First-principles data

1T-TiSe2 in P-3m1 was studied in DFT (PBEsol), where its DOS within ~0.2 eV of E_F equals 0.322 states/eV per atom and its mean Fermi velocity ⟨v_F⟩ equals 3.672 10⁵ m/s. In the lab, unstrained MnPd (CuAuI type, P4/mmm) shows an ordered moment of 4.4 μB (for Mn, 298 K, neutron diffraction). B2 MnPd (+2.4% biaxial strain in the (001) plane) was studied in TM (remark: not the ground state), where its DOS within ~0.2 eV of E_F equals 0.426 states/eV per atom, its spin polarization near the Fermi level equals -39.24 %, its highest spin moment of any atom equals 3.963 μB and its mean biaxial stress (tension positive) equals 1.446 GPa. Within HSE06 hybrid DFT, gamma′-TaCo3 (+2.4% biaxial strain in the (111) plane, other dimensions held) is found to have a DOS within ~0.2 eV of E_F of 0.360 states/eV per atom, a mean Fermi velocity ⟨v_F⟩ of 4.209 10⁵ m/s, a strain energy E_s of 26.65 meV atom⁻¹ and a mean biaxial stress (tension positive) of 14.43 GPa. Ag2Pd3Zn in P4/mmm, no. 123 was studied in r2SCAN meta-GGA, where its DOS within ~0.2 eV of E_F equals 0.288 states/eV per atom. marcasite-type cobalt diselenide was studied in r2SCAN meta-GGA, where its DOS within ~0.2 eV of E_F equals 0.876 states/eV per atom. Within HSE06 hybrid DFT, Z-phase TaCrN in P4/nmm is found to have a DOS within ~0.2 eV of E_F of 0.282 states/eV per atom, a Voigt–Reuss–Hill shear modulus of 211.1 GPa, a polycrystalline Young's modulus (Hill) of 523.0 GPa, an elastic tensor component C11 of 685.7 GPa, an elastic tensor component C12 of 259.8 GPa and an elastic tensor component C13 of 147.8 GPa. Sc2RuAl in P4/mmm, no. 123 (at 1.5 GPa) was studied in SCAN, where its DOS within ~0.2 eV of E_F equals 0.388 states/eV per atom and its mean Fermi velocity ⟨v_F⟩ equals 5.187 10⁵ m/s. Y2PdSi in Amm2, no. 38 was studied in r2SCAN meta-GGA, where its DOS within ~0.2 eV of E_F equals 0.491 states/eV per atom, its mean Fermi velocity ⟨v_F⟩ equals 3.382 10⁵ m/s, its polarization-averaged intraband plasma energy equals 2.635 eV and its direction-averaged resistivity scaling figure of merit (ρ_0λ) equals 27.89 10⁻¹⁶ Ω m². TiNbPd4 in Pmmm, no. 47 was studied in TM, where its DOS within ~0.2 eV of E_F equals 0.724 states/eV per atom. V7Cr in I4/mmm, no. 139 (+3% biaxial strain in the (001) plane, other dimensions held) was studied in DFT-LDA, where its DOS within ~0.2 eV of E_F equals 1.738 states/eV per atom. Within AM05, Ga2InN2Sb in Cm, no. 8 is found to have a DOS within ~0.2 eV of E_F of 0.250 states/eV per atom. LiNi in R-3m, no. 166 was studied in PBEsol+SOC (remark: doubtful: the average over energy may be far from the value at the Fermi level itself, and can even change the other way), where its DOS within ~0.2 eV of E_F equals 0.898 states/eV per atom. Hf6NiSb2 in P-62m, no. 189 was studied in optB86b-vdW, where its DOS within ~0.2 eV of E_F equals 0.616 states/eV per atom. Within vdW-DF-cx, TiZn3 in P6_3/mmc, no. 194 is found to have a DOS within ~0.2 eV of E_F of 0.508 states/eV per atom. Within HSE06 hybrid DFT, AgTaWMo in Pmmm is found to have a DOS within ~0.2 eV of E_F of 0.545 states/eV per atom, a mean Fermi velocity ⟨v_F⟩ of 4.168 10⁵ m/s, a Voigt–Reuss–Hill shear modulus of 59.75 GPa, a polycrystalline Young's modulus (Hill) of 165.0 GPa, a VRH Poisson's ratio of 0.381 and an isotropic aggregate V_P of 4.656 km/s. SrCaIr4Ge4 in Cmmm, no. 65 (+1% biaxial strain in the (001) plane) was studied in DFT (PBEsol), where its DOS within ~0.2 eV of E_F equals 0.274 states/eV per atom, its strain energy E_s equals 2.821 meV atom⁻¹ and its mean biaxial stress (tension positive) equals 2.468 GPa. Within DFT-LDA, TaNiSi in F-43m, no. 216 (-1% biaxial strain in the (001) plane) is found to have a DOS within ~0.2 eV of E_F of 0.720 states/eV per atom, a mean Fermi velocity ⟨v_F⟩ of 3.910 10⁵ m/s, a strain energy E_s of 2.950 meV atom⁻¹ and a mean biaxial stress (tension positive) of -3.310 GPa. Within DFT (PBEsol), Ir2MnGa in P4/mmm, no. 123 is found to have a DOS within ~0.2 eV of E_F of 0.670 states/eV per atom, a mean Fermi velocity ⟨v_F⟩ of 2.739 10⁵ m/s, a spin polarization near the Fermi level of 88.04 % and a highest spin moment of any atom of 3.485 μB. Mn2CoAl in P4mm, no. 99 was studied in mTASK, where its DOS within ~0.2 eV of E_F equals 0.535 states/eV per atom, its mean Fermi velocity ⟨v_F⟩ equals 3.573 10⁵ m/s, its spin polarization near the Fermi level equals -40.05 % and its highest spin moment of any atom equals 3.894 μB. ZrTiCu in P4/nmm, no. 129 was studied in r2SCAN meta-GGA, where its DOS within ~0.2 eV of E_F equals 0.622 states/eV per atom, its polarization-averaged intraband plasma energy equals 3.529 eV, its in-plane Drude plasma frequency equals 3.840 eV, its Drude plasma energy ħω_p along the c axis equals 2.806 eV, its direction-averaged resistivity scaling figure of merit (ρ_0λ) equals 15.17 10⁻¹⁶ Ω m² and its (ρλ)_ab equals 12.89 10⁻¹⁶ Ω m². MoCu in Pmma, no. 51 was studied in r2SCAN meta-GGA, where its DOS within ~0.2 eV of E_F equals 0.672 states/eV per atom, its mean Fermi velocity ⟨v_F⟩ equals 4.098 10⁵ m/s, its polarization-averaged intraband plasma energy equals 5.633 eV and its direction-averaged resistivity scaling figure of merit (ρ_0λ) equals 8.447 10⁻¹⁶ Ω m². Within r²SCAN+SOC, TiWCrC3 in P3m1, no. 156 is found to have a DOS within ~0.2 eV of E_F of 0.274 states/eV per atom, a highest spin moment of any atom of 2.416 μB and a maximum absolute local orbital moment of 0.016 μB. Within optB86b-vdW, PdPt7Ge2 in Cm, no. 8 (remark: doubtful) is found to have a DOS within ~0.2 eV of E_F of 0.585 states/eV per atom. Experimentally, Fe3N (P6322) has an ordered moment of 2 μB (powder, for Fe, SQUID magnetometry). Within optB86b-vdW, triiron nitride in P6_322, no. 182 is found to have a DOS within ~0.2 eV of E_F of 0.866 states/eV per atom, a spin polarization near the Fermi level of -37.41 % and a highest spin moment of any atom of 1.980 μB. Within DFT (PBEsol), epsilon-tantalum nitride in P-62m, no. 189 (at 2 GPa) is found to have a DOS within ~0.2 eV of E_F of 0.096 states/eV per atom. Within SOGGA11, SrAlSn3 in I4mm, no. 107 is found to have a DOS within ~0.2 eV of E_F of 0.392 states/eV per atom. Zr2Ir in I4/mcm was studied in WC, where its DOS within ~0.2 eV of E_F equals 1.099 states/eV per atom. La2ZrScGe2 in Immm was studied in vdW-DF2, where its DOS within ~0.2 eV of E_F equals 1.415 states/eV per atom. Within optB88-vdW, Nb2PtAu in P4/mmm, no. 123 (on the lattice of Nb2PtNi) (remark: doubtful) is found to have a DOS within ~0.2 eV of E_F of 0.622 states/eV per atom and a mean Fermi velocity ⟨v_F⟩ of 4.992 10⁵ m/s. Within r2SCAN meta-GGA, Sc2CoPd in P4/mmm, no. 123 is found to have a DOS within ~0.2 eV of E_F of 0.382 states/eV per atom, a mean Fermi velocity ⟨v_F⟩ of 6.342 10⁵ m/s, a spin polarization near the Fermi level of 33.81 % and a highest spin moment of any atom of 1.394 μB. Ta2WNb in F-43m was studied in HSEsol, where its DOS within ~0.2 eV of E_F equals 0.845 states/eV per atom and its mean Fermi velocity ⟨v_F⟩ equals 7.522 10⁵ m/s. Ba2MgIn3 in Cm (+0.75% biaxial strain in the (001) plane) was studied in HSE06 hybrid DFT, where its DOS within ~0.2 eV of E_F equals 0.421 states/eV per atom, its strain energy E_s equals 0.857 meV atom⁻¹ and its mean biaxial stress (tension positive) equals 0.521 GPa.